We ran PET-OMAD-S (machine-learned potential) on CuAl3 in Pm-3m and found that its V/N is 15 Å³/atom.
When LiAg3 in Pm-3m is calculated with PBEsol+D3(BJ), the V/N is 15 Å³/atom.
When trigonal ordered Mg0.5Zn0.5O in P3m1 is calculated with PBE, the V/N is 12 Å³/atom.
We ran AM05 on hexagonal Mn2IrCoGe2 in P-6m2 and found that its V/N is 13 Å³/atom.
We ran MACE-MPA-0 (machine-learned potential) on CuPt-ordered In0.5Ga0.5P and found that its V/N is 24 Å³/atom.
When hexagonal tin selenide (SnSe) in P63mc is calculated with rev-vdW-DF2, the V/N is 34 Å³/atom. When SnSe (Fm-3m) is measured, the volume is 27.27 Å³/atom (diffraction).
When Ga2Al2PSb3 in P-4m2 is calculated with PBE, the V/N is 28 Å³/atom.
When B2 ScAg is calculated with PBE, the V/N is 20 Å³/atom. In the lab, it shows a volume of 19.86 Å³/atom (diffraction).